First-principles data

| compound | symmetry | case | theory | result | lab value |
|---|---|---|---|---|---|
| WSSe | - | sheet, isotropic in-plane strain of +1.6% | DFT (LDA) | wavenumber of the lowest-lying optical phonon at the Brillouin zone centre (negative if imaginary) 203.2 cm⁻¹ | - |
| Cd3B2Pb3C2 | No. 187 | pressurized to 4 GPa | DFT-PBE | volumetric strain -5.349 % | - |
| GeSiO4 | No. 5 | pressurized to 3 GPa | PBE0@PBE | theoretical VBM–CBM gap 7.1 eV | - |
| Ni6GeO8 | No. 186 | - | PBE+U | largest local spin magnetic moment μ_spin 1.730 Bohr magnetons | - |
| Hf2TiSnS8 | No. 8 | (100)-plane biaxial strain: +3%, cell clamped out of plane | PBE+D3(BJ) | hole effective mass (harmonic mean over directions) 0.751 m_e; total energy per atom referenced to zero strain 17.92 meV atom⁻¹; mean in-plane stress σ∥ (positive = tensile) 4.398 GPa | - |
| Ti2PdNiSi2 | No. 11 | - | DFT-PBE | Hill shear modulus 94.19 GPa; VRH Young's modulus 238.4 GPa | - |
| Ga2Al2P3As | No. 6 | (100)-plane biaxial strain: +2.4% | rSCAN | atomic volume 22 A^3/atom | - |
| Ni2Al5 | No. 139 | under uniaxial strain of +2.4% in the [110] direction | DFT-PBE | atomic volume 14 A^3/atom | - |
| Al3P2As | No. 156 | under uniaxial strain of -2.4% in the [0001] direction | DFT-PBE | atomic volume 21 A^3/atom | - |
| ZrWC2 | No. 187 | - | DFT (r2SCAN) | density of states N(E) averaged over approximately EF ± 0.2 eV 0.146 states/eV per atom | - |
| Cu2ZnGeTe4 | I-42m | +3% uniaxial strain along [001] | PET-OMat-S (machine-learned potential) | total energy per atom referenced to zero strain 3.074 meV atom⁻¹; uniaxial stress σ (positive in tension) 1.195 GPa | - |
| Ba2ZrTiO6 | P4mm | - | vdW-DF-cx | theoretical VBM–CBM gap 2.4 eV | Ba2ZrTiO6 (alloy, Pm-3m): band gap = 3.3 eV (diffuse reflectance) |